| Crystal | Space group | Case | Functional | Result | measured |
|---|---|---|---|---|---|
| SiGe3C4 | P-43m | -1% uniaxial strain along [001] | AM05 | mean electron effective mass 0.39 electron masses | - |
| paraelectric SbSI | Pnma | - | rev-vdW-DF2 | volume 29.7 Å³ per atom | volume = 29.49 Å³/atom (diffraction) |
| PbSnBa2O6 | P4/mmm, no. 123 | at 2.5 GPa | GGA-PBEsol | volume 14.7 Å³ per atom | - |
| Ti2CN | P4/mmm, no. 123 | +3% biaxial strain in the (001) plane, other dimensions held | GGA-PBEsol | mean distance to the nearest neighbour 2.125 Å; shortest distance from N to its first shell of neighbours 2.125 Å; longest distance from N to its first shell of neighbours 2.187 Å | - |
| WTiRh3Al7 | P312 | - | GGA-PBE | calculated band gap 0.00 eV | - |
| VNbO4 | P-421m | spins ferromagnetic | GGA-PBEsol | lattice constant a 4.679 Å; lattice constant c 5.895 Å; density 5.349 g/cm³; mean distance to the nearest neighbour 1.964 Å | - |
| zincblende SnC | - | - | HSE06@PBE | calculated smallest direct gap 1.457 eV | - |
| ReMoS2Se2 | P3m1 | - | PBE+D3(BJ) | volume 18.2 Å³ per atom | - |